r2SCAN predicts that a Nb(Ti) center (next to 4 C and 2 N) in tetragonal Ti2CN (No. 123) (site fraction 1/16) has an average DOS within approximately ±0.4 eV of the Fermi level of 0.311 states/eV per atom.

PBEsol gives a neutral Si vacancy (site 6 of 6) in Sn2Si3 (R3m) (30-atom cell) an average DOS within approximately ±0.4 eV of the Fermi level of 0.203 states/eV per atom.

r2SCAN predicts that trigonal GeSi9C2 (No. 156) has an average DOS within approximately ±0.4 eV of the Fermi level of 0.071 states/eV per atom.

PBEsol predicts that VSiC2 (P3m1) has an average DOS within approximately ±0.4 eV of the Fermi level of 0.441 states/eV per atom.

PBEsol predicts that a Zr(Ti) center (site 3 of 3) in orthorhombic TiCu (No. 38) (dopant: Zr, 16.7%) has an average DOS within approximately ±0.4 eV of the Fermi level of 0.996 states/eV per atom.

r2SCAN predicts that a Pd(Se)[0] center (next to 2 Pd and 1 Pt) in monoclinic PtPdSe4 (No. 10) (supercell of 24 atoms) has an average DOS within approximately ±0.4 eV of the Fermi level of 0.315 states/eV per atom.

r2SCAN gives Zr2AlN MAX phase an average DOS within approximately ±0.4 eV of the Fermi level of 0.361 states/eV per atom.

PBE predicts that fcc Al has an average DOS within approximately ±0.4 eV of the Fermi level of 0.412 states/eV per atom, a G_Hill of 26.62 GPa, a polycrystalline Young's modulus (Hill) of 71.63 GPa, a C11 of 105.4 GPa, a C12 of 62.99 GPa and a C44 of 31.00 GPa. Experimentally, Al (Fm-3m) has a shear modulus of 26.2 GPa (fcc), a Young's modulus of 70 GPa (fcc), a C11 of 108.2 GPa (fcc), a C12 of 61.9 GPa and a C44 of 29 GPa (face-centred cubic, literature experiment).

LDA predicts that cubic FeMn (No. 221) has an average DOS within approximately ±0.4 eV of the Fermi level of 1.502 states/eV per atom, a spin polarisation near the Fermi level of 48.99 % and a maximum spin magnetic moment on a single atom of 1.556 μ_B.

RPBE predicts that monoclinic NbPS (No. 12) (remark: doubtful: the average over energy may be far from the value at the Fermi level itself, and can even change the other way) has an average DOS within approximately ±0.4 eV of the Fermi level of 0.524 states/eV per atom.

PBE predicts that cubic ReTe2 (No. 205) (remark: doubtful) has an average DOS within approximately ±0.4 eV of the Fermi level of 0.993 states/eV per atom.

MS2 predicts that a C(N) center in trigonal TaMoN2 (No. 164) (dopant: C, 25%) has an average DOS within approximately ±0.4 eV of the Fermi level of 0.314 states/eV per atom.

AM05 gives a Zn(Ni) center in tetragonal Ni2B (No. 140) (site fraction 1/16) an average DOS within approximately ±0.4 eV of the Fermi level of 0.541 states/eV per atom.

PW91 predicts that Mo4Ge5Si3 (Pm) has an average DOS within approximately ±0.4 eV of the Fermi level of 0.126 states/eV per atom.

vdW-DF-C09 gives a V(Li)[0] center in hexagonal LiPd (No. 187) (supercell of 36 atoms) an average DOS within approximately ±0.4 eV of the Fermi level of 0.308 states/eV per atom.

PBE gives a V(N)[0] center in trigonal Hf2TiCN2 (No. 164) (supercell of 24 atoms) an average DOS within approximately ±0.4 eV of the Fermi level of 0.345 states/eV per atom.

PBE gives Ti2TaMoSi4 (Pmm2) an average DOS within approximately ±0.4 eV of the Fermi level of 0.511 states/eV per atom.

AM05 predicts that a S(N) center (next to 3 Hf and 3 Zr) in trigonal HfZrTiN3 (No. 156) (dopant: S, 16.7%) has an average DOS within approximately ±0.4 eV of the Fermi level of 0.353 states/eV per atom.

PBEsol predicts that ZrTa2C3 (P-3m1) has an average DOS within approximately ±0.4 eV of the Fermi level of 0.291 states/eV per atom.

PBEsol predicts that an In(Sn) center in trigonal SnGe4Si (No. 156) (site fraction 1/4) has an average DOS within approximately ±0.4 eV of the Fermi level of 0.108 states/eV per atom.

LDA gives trigonal Si3CGe2 (No. 156) an average DOS within approximately ±0.4 eV of the Fermi level of 0.148 states/eV per atom.

r2SCAN+rVV10 predicts that a Fe(W) center (site 2 of 2) in orthorhombic NbW2MoSe8 (No. 25) (site fraction 1/4) (remark: doubtful) has an average DOS within approximately ±0.4 eV of the Fermi level of 0.086 states/eV per atom.

PBE predicts that a Pb(In) center in L21 LuAu2In (site fraction 1/8) has an average DOS within approximately ±0.4 eV of the Fermi level of 0.369 states/eV per atom.

LDA predicts that a V(Nb)[0] center in hexagonal NbS2 (No. 194) (supercell of 24 atoms) has an average DOS within approximately ±0.4 eV of the Fermi level of 0.612 states/eV per atom.